Computed values

r2SCAN meta-GGA gives RuAg2AsO6 (space group P1) a formation energy of -0.89 eV per atom. DFT (PBE) gives OsLa6I10 (space group P-1) a density of 4.94 g/cm³, an energy above competing phases of -16 meV/atom and a cohesive energy of 4.10 eV/atom. DFT (PBE) predicts that CdEu4S5 (space group I4/m) has a net magnetic moment of 2.74 μB per atom. r2SCAN meta-GGA predicts that RbBF4 (rubidium tetrafluoroborate) (space group P42/nmc) has a formation energy of -3.24 eV per atom. Experimentally, RbBF4 (Pnma) has a formation enthalpy of -1880 kJ/mol (298.15 K, National Bureau of Standards critical evaluation of thermochemical measurements). DFT (PBE) gives Sn2KCsO3 (space group R-3m) a net magnetic moment of 0.00 μB per atom. r2SCAN meta-GGA gives KHP2O6 (space group C2) a net magnetic moment of 0.00 μB per atom. r2SCAN+rVV10 gives BaZrS3 (barium zirconium sulfide) (space group Pm-3m) a density of 4.28 g/cm³, an energy above competing phases of 36 meV/atom and a cohesive energy of 5.61 eV/atom. r2SCAN+rVV10 gives MgMnCl4 (space group P2/m) a largest atomic moment of 4.43 μB, a magnetisation of 0.00 T and a lead of parallel spins over the best other order of -3 meV per magnetic atom. DFT (PBE) predicts that Sn2Ir (space group Fm-3m) has a theoretical band gap of 0.00 eV. Experimentally, Sn2Ir (Fm-3m) has a band gap of 0 eV (a metal, no gap). r2SCAN+U predicts that VRbF3 (space group P63/mmc) has a net magnetic moment of 0.00 μB per atom. DD-r2SCANH with spin-orbit coupling gives PtMg2O4 (space group Cmmm) an excess of the least direct gap over the band gap by DD-r2SCANH of 0.00 eV. r2SCAN+U gives CsCoSe2O8 (space group P-3) (remark: the magnetic order is undecided) a net magnetic moment of 0.33 μB per atom. DFT (PBE) gives BiAuCa2 (space group Cmcm) a density of 7.15 g/cm³, an energy above competing phases of 57 meV/atom, a cohesive energy of 3.13 eV/atom and a states at Fermi level of 0.31 per eV per atom. HSE06 hybrid DFT predicts that Cs2ScAlS4 (space group C2) has a volume of 34.0 Å³ per atom. r2SCAN+rVV10 predicts that K2ZnP2O7 (potassium zinc pyrophosphate) (space group P42/mnm) has a net magnetic moment of 0.00 μB per atom. HSE06 hybrid DFT gives NaLi2NbO4 (space group Pc) a volume of 12.7 Å³ per atom.